DFT results

When a (010) slab of ordered Zr0.5Ti0.5Si2 (Amm2) (5.4 Å film) is calculated with optB88-vdW, the work function Φ is 4.6 eV.
We ran optB88-vdW on ordered Sn0.5Ge0.5S2 (P-3m1) and found that its calculated largest eigenvalue gap in the neighborhood of the Fermi level is 0.524 eV and its calculated HOMO-LUMO energy gap ΔEHL is 0.524 eV.
We ran CHGNet 0.3.0+D3(BJ) (machine-learned potential) on a 2D sheet of HfSn3Se3S5 (remark: doubtful: the cell and its end members may not have kept one structure) and found that its enthalpy of mixing from the two-dimensional end members HfSn3Se8 and HfSn3S8 of the same structure type is 2.270 meV per atom.
When a (100) slab of dinickel germanide (Ni2Ge) (Pnma) (7.7 Å film) is calculated with MACE-MPA-0 (machine-learned potential), the surface energy per unit area is 1.3 J/m^2.
We ran DFT-PBE on zirconium carbide (ZrC) (I4/mmm) and found that its electronic DOS in a window of about ±0.4 eV centered on the Fermi energy is 0.161 states/eV per atom.
When BaMn2Sb2 (I4/mmm) is calculated with DFT (r2SCAN) (remark: not the ground state), the electronic DOS in a window of about ±0.2 eV centered on the Fermi energy is 0.677 states/eV per atom, the spin polarization around the Fermi energy is -36.02 % and the maximum local spin moment is 3.864 Bohr magnetons. In the lab, it shows an ordered moment of 3.83 μB (tetragonal ThCr2Si2-type, single crystal, for Mn, 6 K, single-crystal neutron diffraction).
When a (11-20) slab of Cr2SbTe (P-6m2) (6.0 Å film) is calculated with HSEsol, the calculated E_gap is 0.0 eV.
We ran MACE-MPA-0 (machine-learned potential) on HfAl4NbC6 (C2/m) and found that its aggregate shear-wave velocity VS is 3.555 km s⁻¹ and its Debye temperature from elastic wave velocities is 535.0 K.
When magnesium-site silver (next to 10 Mg and 2 Sn) in Mg6SnAs (Amm2) (8.33% Ag) is calculated with TPSS, the electronic DOS in a window of about ±0.4 eV centered on the Fermi energy is 0.353 states/eV per atom.
We ran BLYP on a (100)-oriented slab of zirconium dioxide (ZrO2) (about 9 Å thick, with Hf for the outermost Zr) and found that its calculated minimum direct energy gap is 3.010 eV.
We ran DFT (r2SCAN) on O substituting for H in fluorite-type ScH2 (Fm-3m) (12.5% O) and found that its length of lattice vector a is 4.848 Å, its average distance from the impurity site to the 4 nearest atoms is 2.057 Å and its atomic volume change ΔΩ/Ω0 is 4.871 %.
When a 2D sheet of ZrAsBr (P3m1) (2 layers) is calculated with optB88-vdW (remark: doubtful), the electron affinity (EA) is 3.9 eV.
When a (100) slab of Hg2ZnSeTe2 (I-4m2) (4.5 Å film) is calculated with DFT (LDA), the electron affinity (EA) is 4.0 eV.
We ran DFT-PBEsol on Ga substituting for Ge in Ti2SiGe (P2/m) (under +1.5% of biaxial strain in the (001) plane (on the ordered crystal's own axes), 1 in 6) and found that its length of lattice vector a is 2.866 Å, its b-axis lattice constant is 3.828 Å, its c-axis lattice parameter is 5.556 Å, its average distance from the impurity site to the 12 nearest atoms is 2.787 Å and its atomic volume change ΔΩ/Ω0 is -0.236 %.
We ran DFT-PBEsol on YScNb2O8 (P2) and found that its length of lattice vector a is 5.007 Å, its b-axis lattice constant is 5.401 Å, its c-axis lattice parameter is 5.154 Å, its volumetric mass density is 5.356 g/cm^3, its average distance from each atom to its closest neighbor is 1.951 Å and its lattice parameter β (conventional cell) is 95.19 deg.
We ran PET-OMat-S (machine-learned potential) on Sn2GeSeTe2 (P3m1) and found that its average volume per atom is 30 Å³ per atom.
When a (100) slab of NbReSi4 (C2/m) (15.9 Å film) is calculated with DFT-PBE, the surface energy per unit area is 1.9 J/m^2.
We ran WC on MgZn2Si3N6 (P31m) and found that its formation energy per atom is -0.9 eV per atom.
We ran DFT (LDA) on a 2D sheet of ordered W0.5Mo0.5SeTe (Pm) (1 layer) and found that its electron affinity (EA) is 3.8 eV.
When Zn2NCl (R3m) is calculated with PET-OMAD-S+D3(BJ) (machine-learned potential), the frequency of the lowest Γ-point optical mode (negative values denote imaginary frequencies) is 54.87 1/cm.
We ran DFT-PBEsol on ordered MgIn2Sb0.25As0.75 (Cm) and found that its volumetric mass density is 5.716 g/cm^3, its average distance from each atom to its closest neighbor is 2.767 Å, its length of lattice vector a is 11.61 Å, its b-axis lattice constant is 7.874 Å, its c-axis lattice parameter is 9.194 Å and its lattice parameter β (conventional cell) is 109.6 deg.
When a neutral silicon-on-tantalum antisite in TiTaSi4 (F222) (48-atom cell, from the pure elements) is calculated with vdW-DF-C09 (remark: doubtful: it includes the strain energy of another functional's geometry), the defect formation energy is 4.4 eV.
We ran RPBE on a 2D sheet of HfSSe and found that its E_vac − E_VBM is 5.6 eV.
We ran RPBE+D3(BJ) on a sheet of BiSbTe3 (P21/m) (1 layer) and found that its E_vac − E_VBM is 5.1 eV.
When a (010) slab of W2MoGe2Si4 (C2/m) (4.6 Å film) is calculated with DFT-PBEsol, the electronic DOS in a window of about ±0.2 eV centered on the Fermi energy is 0.572 states/eV per atom.
We ran rVV10 on a 2D sheet of ordered Zr0.5Ti0.5PCl (Pm) (1 layer) and found that its calculated E_gap is 1.7 eV.
When Pt3Au (Pm-3m) is calculated with EAM (force field), the average volume per atom is 16 Å³ per atom.
We ran PBE+D3(BJ) on ordered Hf0.2Ti0.8Se2 (P-3m1) and found that its electronic DOS in a window of about ±0.4 eV centered on the Fermi energy is 0.295 states/eV per atom.
When TaNbO5 (C2/m) is calculated with DFT-PBEsol, the volumetric mass density is 6.094 g/cm^3, the average distance from each atom to its closest neighbor is 1.926 Å, the length of lattice vector a is 7.678 Å, the b-axis lattice constant is 7.716 Å, the c-axis lattice parameter is 6.800 Å and the lattice parameter β (conventional cell) is 106.8 deg.
When a (11-20) slab of zinc silicon nitride (ZnSiN2) (P3m1) (4.6 Å film) is calculated with DFT (LDA), the surface energy per unit area is 1.9 J/m^2.
When a (100) slab of ordered Zr0.5Ti0.5O2 (Pmn21) (7.8 Å film) is calculated with HSE03, the calculated minimum direct energy gap is 5.255 eV. In experiments on bulk Zr0.5Ti0.5O2 (alloy, Pbcn), the band gap is 3.65 eV (diffuse reflectance at room temperature).
When a neutral vacancy on the zinc sublattice in Sc2ZnAl (Fm-3m) (32-atom cell) is calculated with DFT-PBEsol, the electronic DOS in a window of about ±0.4 eV centered on the Fermi energy is 0.697 states/eV per atom.